DFT results

| crystal | space group | system | functional | remark | result | expt. |
|---|---|---|---|---|---|---|
| CuSeO4 (copper(II) selenate) | Cmcm | - | GGA-PBE | - | net spin moment 0.17 Bohr magnetons per atom | - |
| AlBN2 | R3m | (11-20) surface, 8.5 Å film | GGA-PBEsol | - | ionisation energy 5.06 eV | - |
| In3GaP3Sb | Pm | neutral indium interstitial (In_i), 32-atom cell | GGA-PBEsol | doubtful | total magnetic moment per cell 0.300 Bohr magnetons; max. atomic spin moment m_s 0.033 Bohr magnetons | - |
| HfTiGeSi3(100) | C2 | 6.5 Å film | r2SCAN+D3(BJ)-ATM | - | surface formation energy 1.98 J m-2 | - |
| K2GeAs2 | Ibam | neutral arsenic vacancy defect (VAs), 30-atom cell, from the pure elements | PET-OMat-S (machine-learned potential) | - | ΔE_f 1.17 eV | - |
| Sb2Se2Te | C2/m | - | PBE+D3(BJ) | - | mean atomic volume 27.9 Å3/atom | Sb2Se2Te (R3m): volume = 28.79 Å³/atom (diffraction) |
| Cu6Zn | R-3m | - | GGA-PBEsol | - | formation energy -0.01 eV atom⁻¹ | - |
| shandite Co3In2S2 | - | neutral hydrogen in an interstitial position (H_i), 28-atom cell | GGA-PBEsol | doubtful | density of electronic states g(E) within roughly 0.4 eV on either side of the Fermi level 0.624 states/eV per atom | - |
| Hf5ZrN6 | C2/m | - | GGA-PBE | - | formation energy -1.76 eV atom⁻¹ | - |
| VF4 (vanadium(IV) fluoride) | - | molybdenum dopant on a vanadium site (Mo_V) in a sheet, 1 in 4 | LDA | - | E_vac − E_F 6.57 eV | - |
| KNbO3 (potassium niobium oxide) | Pm | neutral hydrogen in an interstitial position (H_i), 30-atom cell, from the pure elements | GGA-PBEsol | doubtful: a reported test of magnetic order or of stability may not show what is said of it | ΔE_f 0.56 eV | - |
| SiSe2 | P3121 | - | GGA-PBEsol | - | cell parameter a 5.978 angstrom; cell parameter along the c axis 7.204 angstrom; density 4.156 g/cm³; nearest-neighbor distance averaged over all atoms 2.303 angstrom; average nearest-neighbor distance around Si (CN = 4) 2.305 angstrom | SiSe2 (phase not stated): density = 3.665 g/cm³ |
| RuCoGeSi(100) | P21 | 13.9 Å film | GGA-PBEsol | - | E_vac − E_F 4.41 eV | - |
| Sc2InN3 | I4/mmm | (110) surface, 4.6 Å film | LDA | - | ionisation energy 4.23 eV | - |
| rock-salt calcium monoselenide(001) | Fm-3m | 8.9 Å film | GGA-PBE | - | nearest-neighbor distance averaged over all atoms 2.936 angstrom; film thickness t from the outermost nuclear positions 6.044 angstrom; minimum nearest-neighbour distance 2.892 angstrom | - |
| HfZrS4 | C2/m | sheet, 2 layers | HSE06@PBE | - | calculated VBM–CBM gap 2.13 eV | - |
| La3Pt3InGa2 | Amm2 | - | rev-vdW-DF2 | - | density of electronic states g(E) within roughly 0.4 eV on either side of the Fermi level 0.632 states/eV per atom | - |
| BiSbSeTe2 | R3m | sheet, 1 layer | PBEsol+D3 | doubtful | ionisation energy 5.23 eV | - |
| CoNiIn2 | P4/mmm | - | LDA | - | formation energy -0.06 eV atom⁻¹ | - |
| Ti3Nb3Bi2(10-10) | R32 | 10.8 Å film | GGA-PBEsol | - | density of electronic states g(E) within roughly 0.2 eV on either side of the Fermi level 1.010 states/eV per atom | - |
| α-zirconium(10-11) | - | 9.9 Å film | GGA-PBE | - | E_vac − E_F 3.83 eV | Zr (P63/mmc): work function = 4.05 eV (photoelectric measurement) |
| Zn4SO3 | P-43m | - | PBEsol+D3 | - | bulk modulus B_0 136 GPa | - |
| Ru2Rh(001) | C2/c | 6.4 Å film | PET-MAD-S 1.6 (machine-learned potential) | - | surface formation energy 2.69 J m-2 | - |
| NaLiCl2(110) | P4/mmm | 5.4 Å film | GGA-PBE | - | EA 1.53 eV | - |